{"compound": "CdSn4S2Te3", "space_group": "#107", "system": "pressurized to 1 GPa", "method": "DFT-r2SCAN", "mean atomic volume [Å^3/atom]": 28.4}
{"compound": "TaN (tantalum mononitride)", "space_group": "#194", "system": "(0001) plane strained biaxially by -4.5%", "method": "DFT-PBEsol", "mean atomic volume [Å^3/atom]": 9.9, "experiment": "unstrained TaN (P63/mmc): volume 9.89 Å³/atom (diffraction)"}
{"compound": "Pd4GeSi", "space_group": "P-6", "system": "-2.25% biaxial strain in the (0001) plane", "method": "DFT-r2SCAN", "mean atomic volume [Å^3/atom]": 14.4}
{"compound": "RbAgO", "space_group": "#129", "method": "DFT-PBEsol", "mean atomic volume [Å^3/atom]": 24.9, "experiment": "RbAgO (I-4m2): volume 24.55 Å³/atom (diffraction)"}
{"compound": "TiSiSb2O", "space_group": "#8", "method": "DFT-PBE", "mean atomic volume [Å^3/atom]": 22.3}
{"compound": "Eu2Pd2Ge", "space_group": "#43", "method": "PBE+U", "mean atomic volume [Å^3/atom]": 23.8}
{"compound": "ZnS (zinc(II) sulfide)", "space_group": "#186", "system": "(0001) plane strained biaxially by +0.8%", "method": "PET-MAD-S 1.6+D3(BJ) (machine-learned potential)", "mean atomic volume [Å^3/atom]": 19.5, "experiment": "unstrained ZnS (16-layer polytype, P63mc): volume 19.78 Å³/atom (diffraction)"}
{"compound": "ordered Ge2.5Si0.5N4", "space_group": "#6", "system": "pressurized to 20 GPa", "method": "DFT-PBE", "mean atomic volume [Å^3/atom]": 11.2}